Computed values

tantalum osmium silicide (Ta2OsSi) in P42/n, #86, (110) face / DFT-PBEsol / surface energy: 2.5 J/m²
sodium ferrite in R3, #146 / DFT-r2SCAN / largest atomic moment: 3.56 μB / magnetisation: 0.00 T / lead of parallel spins over the best other order: -357 meV per magnetic atom [lab value: NaFeO2 (R-3m): saturation moment per atom = 1.25 μB (in a saturating field, pulsed-field magnetization to 25 T); NaFeO2 (β, Pna21): ordered moment = 4.2 μB (for Fe, 290 K)]
beryllium nickel oxide (Be4NiO5) in Pca21, #29 / r2SCAN+U / largest atomic moment: 1.66 μB / magnetisation: 0.00 T / lead of parallel spins over the best other order: -52 meV per magnetic atom
iron scandium aluminum oxide (FeSc2AlO6) in P31m, #157 / r2SCAN+U / net magnetic moment: 0.0 μB per atom
NO2 in P21 / rev-vdW-DF2 / volume: 13 Å³ per atom [lab value: NO2 (P21/c): volume = 13.54 Å³/atom (228 K, diffraction)]
gold aluminum silicide (AuAlSi2) in P3m1, #156 / DFT-r2SCAN / density: 6.00 g/cm³ / energy above competing phases: 52 meV/atom / cohesive energy: 4.24 eV/atom / states at Fermi level: 0.17 per eV per atom
CsRb3CaCr3Br6Cl6 in R-3, #148, double counting: following, kelvin: 600 / r2SCAN+DMFT at 600 K, paramagnetic / paramagnet's largest lasting local moment along one axis by DMFT: 3.89 μB
Na2FeAlMo2O10 in P3m1, #156 / r2SCAN+U / gain of a spin spiral over the lowest collinear order: 16.2 meV per magnetic atom / period of the spin spiral: 10 Å / angle from collinear of the spiral's nearest spins that turn: 60 ° / twist of the spin spiral: 367 ° per nm
Nb33B6N14 in P321 / DFT-PBEsol / density: 8.18 g/cm³ / energy above competing phases: 41 meV/atom / states at Fermi level: 0.39 per eV per atom
ErFeZn2 in R3m / DFT-r2SCAN (remark: 4f moments left out) / largest atomic moment: 2.58 μB / magnetisation: 0.00 T / size of the spin polarisation at Fermi level: 0.00 % / lead of parallel spins over the best other order: -7 meV per magnetic atom
cobalt palladium gold germanide (Co2PdAuGe2) in Amm2, #38 / DFT-r2SCAN / density: 10.96 g/cm³ / energy above competing phases: 189 meV/atom / cohesive energy: 4.12 eV/atom / states at Fermi level: 0.25 per eV per atom
SbAs3Te6 in P21/m, #11 / a photovoltaic cell's simulation (drift-diffusion, with HSE06's gap and AMSET on r2SCAN's bands) / cell efficiency under the laser at 638 nm: 7.1 % / fill factor under the laser at 638 nm: 58 % / short-circuit current per watt under the laser at 638 nm: 515 mA/W / open-circuit voltage under the laser at 638 nm: 0.24 V